DFT results

monoclinic Ga$_4$Al$_4$AsPSb$_6$ (Cm), at 1.5 GPa by TPSS => computed bandgap 0.0 eV
orthorhombic LaFeCuAl$_5$ (Imm2), +2.25% shear strain between [001] and [010] by HSE06 => density of states within about 0.2 eV of the Fermi energy 0.334 states/eV per atom, total energy per atom referenced to zero strain 1.541 meV/atom, tangential stress 1.264 GPa
monoclinic Ni$_5$AuAgIn$_5$ (Cm) by PBEsol => formation enthalpy -0.1 eV atom⁻¹
triclinic C$_{10}$H$_8$Cl$_2$AuI$_2$N$_2$ (P$\bar{1}$) by rVV10 (remark: doubtful: a missing or small moment may come from starting with too little spin, or none) => computed bandgap 0.0 eV
trigonal Ti$_6$O (P$\bar{3}$1c), +2.4% biaxial strain in the (10-10) plane by SevenNet-0 (machine-learned potential) => V/N 16 A^3/atom; vs experimental value: unstrained Ti6O (P-31c): volume = 15.49 Å³/atom (diffraction)
monoclinic C$_2$H$_8$N$_4$O$_3$ (P2$_1$/c) by r2SCAN+D4 (remark: doubtful) => hole effective mass m$_h$* harmonically averaged over directions 5.131 m0
Nb3Mo2Ru (Cmmm), +1.5% biaxial strain in the (001) plane, other dimensions held by PET-OMAD-S (machine-learned potential) => total energy per atom referenced to zero strain 11.05 meV/atom, mean in-plane stress σ$_∥$ (positive = tensile) 7.148 GPa
triclinic C$_6$H$_5$BrN$_2$ (P$\bar{1}$), at 4 GPa by HSE06+D3 (remark: doubtful) => electron effective mass 1.68 m0
rhombohedral SrPbH$_6$ (R$\bar{3}$) by PBEsol => computed bandgap 0.0 eV
rhombohedral BaCaAsBr (R$\bar{3}$m) by PBEsol => K$_0$ 32 GPa
epsilon-NbN (P6$_3$/mmc), at 3 GPa by r2SCAN => dilatation ΔV/V -0.929 %
rhombohedral In$_2$Zn$_5$ (R$\bar{3}$m) by PET-OMAD-S (machine-learned potential) => V/N 18 A^3/atom
LiAgGeN2 (P-4m2) by r2SCAN+SOC => density of states within about 0.2 eV of the Fermi energy 0.067 states/eV per atom
tetragonal CaAl$_2$S$_4$ (I422), +0.8% uniaxial strain along [100] by TASK => electron effective mass 0.56 m0
monoclinic Mg$_2$Ge$_2$P$_3$As (C2) by PBEsol => frequency of the lowest Γ-point optical mode (negative values denote imaginary frequencies) 86.45 cm^-1
montroydite (HgO), -2.4% biaxial strain in the (010) plane by LDA (remark: doubtful: it relaxed to a cell whose proportions differ from the given one's by over 8%) => V/N 14 A^3/atom; vs experimental value: unstrained HgO (Pnma): volume = 16.07 Å³/atom (diffraction)
B1 NpS by PBEsol => second-order elastic constant C$_{44}$ 23.07 GPa, maximum site-projected spin moment 3.534 μB, VRH Poisson's ratio 0.290, polycrystalline longitudinal sound velocity 4.062 km/s, polycrystalline transverse sound velocity 2.210 km/s, Θ$_D$ (elastic) 272.1 K; vs experimental value: ordered moment = 0.9 μB (for Np, 4.2 K)
alpha-PbO2-type GeO$_2$, -2% biaxial strain in the (010) plane by LDA => V/N 9 A^3/atom; vs experimental value: unstrained GeO2 (P42/mnm): volume = 9.26 Å³/atom (diffraction)
tetragonal AuCu$_2$Al (P4/mmm) by PBEsol => K$_0$ 156 GPa
N (Immm), at 1.5 GPa by r2SCAN+D3(BJ) (remark: doubtful) => hole effective mass m$_h$* harmonically averaged over directions 4.059 m0
orthorhombic YGa$_2$ (Cmcm) by r2SCAN => V/N 21 A^3/atom; vs experimental value: YGa2 (P6/mmm): volume = 21.05 Å³/atom (diffraction)
monoclinic Sr$_2$MnN$_2$O$_8$ (C2/m) by optPBE-vdW => maximum site-projected spin moment 4.400 μB
orthorhombic Ti$_4$Pt$_2$Si$_3$Ge (Amm2) by N12 => density of states within about 0.2 eV of the Fermi energy 0.627 states/eV per atom
hexagonal CaGaPb (P6$_3$/mmc) by SevenNet-l3i5 (machine-learned potential) (remark: without LO-TO splitting) => highest-frequency Γ mode without LO–TO splitting 177 cm^-1